Simulation summary

formula & symmetry & system & theory & remark & result & lab value \\
\hline
PoBiBr & P3m1 & uniaxial strain ε = +3% along [11-20] & PBE0 & - & calculated smallest direct gap 1.629 eV; median energy of optical excitations 4.123 eV & - \\
GeCO4 & I-4 & - & HSE06 & - & B0 66 GPa & - \\
MnCu4S5 & I-4 & +2% biaxial strain in the (001) plane, other dimensions held & HSE06 & - & density of electronic states g(E) within roughly 0.2 eV on either side of the Fermi level 0.270 states/eV per atom; spin polarisation near the Fermi level 98.79 %; max. atomic spin moment ms 3.411 Bohr magnetons & - \\
Ta3Ru & Pm-3n & - & LDA (VWN) & - & density of electronic states g(E) within roughly 0.2 eV on either side of the Fermi level 0.653 states/eV per atom & - \\
HfTaMo2O8 & C2/m & - & MS-PBEl & - & density of electronic states g(E) within roughly 0.4 eV on either side of the Fermi level 0.225 states/eV per atom; spin polarisation near the Fermi level 99.51 %; max. atomic spin moment ms 2.118 Bohr magnetons & - \\
Ga2Al4P5As & Cm & - & r²SCAN & - & E_form -0.7 eV/atom & - \\
NbNi & P4/mmm & - & LAK & - & mean atomic volume 15 Å³/atom & - \\
delafossite silver gallium oxide & R-3m & - & LAK & - & harmonic average of the effective mass of holes over crystal directions 0.936 m_0 & - \\
PdNi6Ag3Sn2 & P-3m1 & - & vdW-DF & - & density of electronic states g(E) within roughly 0.4 eV on either side of the Fermi level 0.793 states/eV per atom & - \\
Ir7Ga & Fm-3m & - & r²SCAN & doubtful & density of electronic states g(E) within roughly 0.2 eV on either side of the Fermi level 0.726 states/eV per atom & - \\
ordered Cd0.5Zn0.5Se0.25Te0.75 & P-4m2 & - & HSE06 & - & calculated smallest direct gap 1.645 eV; median energy of optical excitations 5.461 eV & - \\
Sc9Al3O2 & P-3m1 & -3.6% uniaxial deformation along [11-20], cell otherwise fixed & r²SCAN & - & average nearest-neighbor distance 2.354 Å; minimum first-shell distance around O 2.150 Å; longest O–neighbour distance in the first coordination sphere 2.208 Å & - \\
Sr2GeO4 & Cmce & on the lattice of Sr2SnO4 & PBEsol & - & average nearest-neighbor distance 2.137 Å; ⟨d⟩ from the Ge site to its 6 NNs 1.990 Å & - \\
MgZrN2 & P3m1 & - & HSE06 & - & electron band mass 0.80 m_0 & - \\
Mo2RhPt & Cmmm & +4.5% [100]/[010] shear strain & PBEsol & - & calculated energy gap 0.0 eV & - \\
Cu2NiSn & P4/mmm & uniaxial strain ε = -1.5% along [110] & PBEsol & - & lowest optical-branch frequency at the BZ center (negative for an imaginary mode) 121.7 cm⁻¹ & - \\
PdNi7Si8 & Cm & - & PET-OMat-S (machine-learned potential) & - & mean atomic volume 13 Å³/atom & - \\
ordered Ta0.625Nb0.375 & P4/mmm & - & LDA+SOC & - & density of electronic states g(E) within roughly 0.2 eV on either side of the Fermi level 1.498 states/eV per atom & - \\
Ti5Au & C2/m & - & HSE06 & - & calculated energy gap 0.0 eV & - \\
WNb2S4Se2 & P3m1 & +4.5% biaxial strain in the (0001) plane & LAK & - & density of electronic states g(E) within roughly 0.2 eV on either side of the Fermi level 0.714 states/eV per atom & - \\
Cd3SeTe2 & P-3m1 & - & BLYP & - & mean atomic volume 29 Å³/atom & - \\
Y3Co2In3 & P-62m & - & HISS & - & density of electronic states g(E) within roughly 0.2 eV on either side of the Fermi level 0.474 states/eV per atom & - \\
V2IrNi2Si4 & P3m1 & uniaxial strain ε = +1% along [0001] & r²SCAN & - & magnetization M 0.2 Bohr magnetons per atom & - \\
Ru2AgCu5 & P3m1 & +3% uniaxial deformation along [0001], cell otherwise fixed & PET-OMat-S (machine-learned potential) & - & strain energy 8.615 meV/atom; uniaxial stress (+ tensile, − compressive) 6.699 GPa & - \\
Ba2MgSe2F2 & P-4m2 & - & PBEsol & - & E_form -2.6 eV/atom & - \\
SrIr2B2 & Fddd & +3% (001) biaxial strain & r²SCAN & - & lattice parameter a 6.249 Å; b-axis lattice constant 9.719 Å; cell parameter along the c axis 10.42 Å; ρ 10.37 g/cm3; average nearest-neighbor distance 2.317 Å; minimum first-shell distance around B 2.115 Å & SrIr2B2 (Fddd): a = 10.723 Å (on the paper's own axes) \\
Nb4W2CoPt & R-3m & - & r²SCAN & - & mean atomic volume 16 Å³/atom & - \\
rock-salt InSe & Fm-3m & - & LDA & - & density of electronic states g(E) within roughly 0.2 eV on either side of the Fermi level 0.470 states/eV per atom; average electron speed at the Fermi level 9.005 10⁵ m/s & - \\
ordered IrAsTe0.25S0.75 & R3 & - & HSE06 & - & mean atomic volume 17 Å³/atom & - \\
C20H14N2 & P-1 & at 2 GPa & r2SCAN+D3(BJ)-ATM & - & electron band mass 2.38 m_0 & - \\
GaBN2 & P-4m2 & uniaxial strain ε = +2% along [110] & vdW-DF2 & doubtful: the result may have an error that comes from the set-up or the analysis & electron band mass 0.49 m_0 & - \\
CrPd5Cu2 & I4/mmm & - & AM05 & not the ground state; doubtful: it includes the strain energy of another functional's geometry & E_form -0.1 eV/atom & - \\